Volume: calculated and measured

beta-FeB (Pnma). Calculations give 7.96 Å³/atom with GGA-PBE, 8.13 Å³/atom with r²SCAN, 7.97 Å³/atom with PET-OMat (a learned potential that was trained on PBE), at its own relaxed structure and not DFT's, 8.14 Å³/atom with PET-OMATPES (a learned potential that was trained on r²SCAN), at its own relaxed structure and not DFT's, 8.85 Å³/atom with HSE, 7.808 Å³/atom with GGA-PBEsol, 8.83 Å³/atom with PBE0 and 8.03 Å³/atom with r²SCAN+D3. Measurements give 8.23 Å³/atom (300 K, diffraction).

Mg4P6N12S (I-43m). Calculations give 12.26 Å³/atom with LDA, 12.34 Å³/atom with HSE, 12.29 Å³/atom with Hartree-Fock, 12.35 Å³/atom with MACE-MPA-0 (machine-learned potential), 12.25 Å³/atom with r²SCAN+D4, 12.44 Å³/atom with GGA-PBEsol, 12.38 Å³/atom with MS1 and 12.36 Å³/atom with r²SCAN. Measurements give 12.37 Å³/atom (diffraction).

Cs3Al2F9 (P63/mmc). Calculations give 17.53 Å³/atom with r²SCAN. In the lab it is 17.80 Å³/atom (295 K, diffraction).

Tl5Hg2I4Br5 (I4/mcm). Calculations give 34.44 Å³/atom with r²SCAN+rVV10. Experiment gives 34.62 Å³/atom (293 K, diffraction).

Ca3Al2(SO4)(OH)2F8·2H2O (C2/c). Calculations give 10.61 Å³/atom with r²SCAN. Experiment gives 10.66 Å³/atom (diffraction).

Li8Sm7Ge10 (Cmmm). Calculations give 19.76 Å³/atom with r²SCAN. Experiment gives 19.68 Å³/atom (200 K, diffraction).

Mn5C2 (C2/c). Calculations give 10.2 Å³/atom with r²SCAN+rVV10, 9.009 Å³/atom with MACE-MPA-0 (machine-learned potential), 10.34 Å³/atom with r²SCAN, 9.079 Å³/atom with PET-OMat-S (machine-learned potential) and 8.689 Å³/atom with GGA-PBEsol. In the lab it is 9.66 Å³/atom (298 K, diffraction).

SrGa4O7 (C2/c). Calculations give 14.2 Å³/atom with GGA-PBEsol, 14.23 Å³/atom with r²SCAN, 14.08 Å³/atom with r²SCAN+rVV10, 14.1 Å³/atom with r²SCAN+D4, 14.02 Å³/atom with r²SCAN0, 14.13 Å³/atom with r²SCAN+D3(BJ)-ATM, 14.31 Å³/atom with HSE and 14.14 Å³/atom with r²SCANh. Experiment gives 14.11 Å³/atom (diffraction).